First-principles data

| Formula | Symmetry | Case | measured | Method | Result |
|---|---|---|---|---|---|
| CsPb6 | Fm-3 | - | - | r²SCAN | magnetization M 0.0 μB/atom |
| Y2FeNi6 | R-3m | - | - | r²SCAN | volumetric mass density 7.65 g/cm^3; energy relative to competing phases 20 meV/atom; atomisation energy per atom 4.83 eV per atom; DOS at the Fermi level 0.56 per eV per atom |
| BOF | P4_1 | - | - | r2SCAN0 | magnetization M 0.0 μB/atom |
| InSBr | Pmn2_1 | - | - | r²SCAN | E_form -0.8 eV per atom |
| Ba2BiScO6 | Fm-3m | - | - | HSE06 | calculated direct band gap 3.59 eV; calculated band gap in the presence of spin-orbit coupling 3.59 eV |
| RbFeTe2 | I-4m2 | - | - | r2SCAN+rVV10 | V/N 33 Å3/atom |
| Heusler Rh2MnSn | - | - | saturation moment per atom = 0.775 μB (Heusler, 5 K) | r²SCAN | magnetisation μ0M 0.96 T; unsigned degree of spin polarisation at EF 64 %; energy by which FM order is favored over the best competing order 20 meV per magnetic atom |
| Rh3PS4 | Cc | - | - | HSE06 | calculated band gap 1.2 eV |
| AgHCl3 | Pnma | - | - | PBEsol | magnetization M 0.0 μB/atom |
| LiYbAs | Pnma | - | - | r²SCAN | volumetric mass density 7.10 g/cm^3; atomisation energy per atom 3.36 eV per atom; DOS at the Fermi level 0.19 per eV per atom |
| RbCdIn2P3 | Ama2 | - | - | r²SCAN | V/N 28 Å3/atom |
| CsAgCl3 | I4/mmm | no spin | - | HSEsol | calculated direct band gap 0.36 eV; volumetric mass density 4.16 g/cm^3 |
| Nd2BC | C2/m | - | - | r2SCAN+rVV10 | V/N 22 Å3/atom |
| (N2H4)(Se2Br2)2 | P-1 | - | - | r2SCAN+D4 | calculated direct band gap 1.10 eV |
| InPS4 | I-4 | - | band gap = 3.44 eV | HSE06 | calculated band gap 3.5 eV |
| Sr2H3I | P-3m1 | - | - | r²SCAN | volumetric mass density 4.25 g/cm^3; energy relative to competing phases 2 meV/atom; atomisation energy per atom 2.99 eV per atom |
| TlLuO2 | R-3m | - | - | r²SCAN | calculated band gap 1.3 eV |
| SrTi(BO3)2 | P-31c | - | - | r²SCAN | E_form -3.0 eV per atom |
| Ta2NiB2 | P4/mbm | - | - | PBE | magnetization M 0.0 μB/atom |
| Pb3O2(TeO3) | Cmc21 | - | - | PBE | E_form -1.1 eV per atom |
| ThSiF8 | Amm2 | - | - | r2SCAN+rVV10 | calculated direct band gap 7.21 eV |
| Sr2Cu3O4Cl2 | I4/mmm | - | - | r2SCAN+rVV10 | compression modulus 67 GPa |
| RuTcBr6 | P-31m | - | - | r2SCAN+rVV10 | volumetric mass density 5.17 g/cm^3; energy relative to competing phases -4 meV/atom; atomisation energy per atom 3.27 eV per atom |
| Hf3Ti2Co5As5 | R3m | - | - | r²SCAN | E_form -0.8 eV per atom |
| LiLuOF2 | Cmcm | - | - | HSE06 | calculated direct band gap 6.59 eV; volumetric mass density 6.82 g/cm^3 |
| Mn2NbAl | Fm-3m | - | - | r²SCAN | volumetric mass density 6.34 g/cm^3; energy relative to competing phases -10 meV/atom; atomisation energy per atom 4.35 eV per atom; DOS at the Fermi level 0.73 per eV per atom |
| TiTaC2 | R-3m | - | - | PBE | E_form -0.8 eV per atom |
| Tl2HgSiS4 | I-42m | - | - | HSE06 | calculated band gap 1.7 eV |
| Tl3ScBr6 | R-3 | - | - | r2SCAN+rVV10 | volumetric mass density 5.52 g/cm^3; energy relative to competing phases 43 meV/atom; atomisation energy per atom 3.35 eV per atom |
| Ti3W15In2 | P4/mmm | no spin | - | r²SCAN | compression modulus 221 GPa |
| half-Heusler MnPdSb | - | - | - | r2SCAN+rVV10 | volumetric mass density 7.97 g/cm^3; energy relative to competing phases -55 meV/atom; atomisation energy per atom 4.04 eV per atom; DOS at the Fermi level 0.29 per eV per atom |
| SbCl5 | C2/m | - | SbCl5 (P63/mmc): volume = 31.50 Å³/atom (diffraction) | PBE+D3 | V/N 28 Å3/atom |